Computed values

PET-OMat-S (machine-learned potential) predicts that KScTi2O6 (space group P4/mmm) has an atomic volume of 11.6 Å³/atom.

LDA predicts that Hg6SeTe5 (space group Cmmm, #65) (with the lattice vectors of Cd6SeTe5) has an electronic density of states near the Fermi level (within about 0.4 eV) of 0.508 states/eV per atom.

GGA-PBEsol predicts that Ca2ZrTiO6 (space group P4mm) (remark: doubtful) has a m_e* of 0.71 m_e.

PET-OMat-S (machine-learned potential) gives Mn2FeTe3 (space group R32) (-2.25% biaxial strain in the (0001) plane) an energy difference ΔE with respect to the unstrained lattice of 3.230 meV/atom and a half-trace of the in-plane stress tensor (compression negative) of -0.759 GPa.

CHGNet 0.3.0 (machine-learned potential) gives ordered Cd0.5Hg0.5Co2O4 (space group F-43m, #216) a lowest zone-center optical phonon frequency (negative if imaginary) of 56.35 cm-1.

HSE06@PBE predicts that KCaCO3F (space group P-6m2, #187) (biaxial ε_∥ = -1.2%, (0001) plane) has a calculated smallest valence-to-conduction band gap at the same k-point of 6.256 eV.

GGA-PBE gives CsSnF3 (space group Pm-3m, #221) an atomic volume of 22.6 Å³/atom. In the lab, CsSnF3 (P21/c) shows a volume of 22.72 Å³/atom (296 K, diffraction).

rev-vdW-DF2 gives CsCl-type ScAl a C44 of 88.47 GPa and a ν_VRH of 0.279.

GGA-PBE predicts that TaW2N3 (space group P-62c, #190) (biaxial ε_∥ = +1.2%, (0001) plane) has an atomic volume of 10.7 Å³/atom.

AM05 gives AuAl (space group R-3m, #166) (remark: doubtful: it includes the strain energy of another functional's geometry) a relative energy E_rel (reference: Cmmm structure) of -6.42 meV/atom.

rSCAN gives LiRhIn2 (space group Fm-3m, #225) an atomic volume of 16.9 Å³/atom.

GGA-PBEsol predicts that Bi5Sb3Te12 (space group Pm, #6) has a calculated band gap of 0.32 eV.